AgC2N3 (Pnma), -2% uniaxial strain along [001] by B1WC → computed minimum direct band gap 5.094 eV
FLiO3Se (C2/m) by PBEsol0 → computed minimum direct band gap 6.635 eV
Mg2SeTe4Zn3 (R3m) by HSE → computed minimum direct band gap 2.211 eV
sodium mercury sulfide Na2HgS2 (I4/mmm) by r2SCANh → computed minimum direct band gap 2.796 eV
tetragonal zircon bismuth vanadium tetraoxide by GGA-PBEsol → computed minimum direct band gap 2.502 eV
Ag2CO3 (disilver carbonate) (P21/m), at 8 GPa by HSE → computed minimum direct band gap 2.753 eV
ZnTe (F-43m) by optB88-vdW+SOC → computed minimum direct band gap 0.824 eV; vs experiment: band gap 2.26 eV
BaSe3 (barium triselenide) (P-421m), at 0.5 GPa by GLLB-SC → computed minimum direct band gap 2.122 eV; vs experiment: BaSe3 (P-421m) at ambient pressure: smallest direct gap 1.7 eV (powder, optical absorption edge)
SSe2Y2 (R-3m) by HSE06+D3 → computed minimum direct band gap 3.018 eV
BaO8S2Sr (R-3), at 10 GPa by HSE → computed minimum direct band gap 8.605 eV
Mg4SSe2Te (P-4m2), +1.6% uniaxial strain along [110] by r2SCAN0 → computed minimum direct band gap 3.984 eV
hexagonal zinc monoselenide, biaxially strained by +2% in the (11-20) plane, cell otherwise fixed by evGW0@r2SCAN → computed minimum direct band gap 2.552 eV; vs experiment: unstrained ZnSe (wurtzite, P63mc): band gap 2.8 eV (0 K, direct)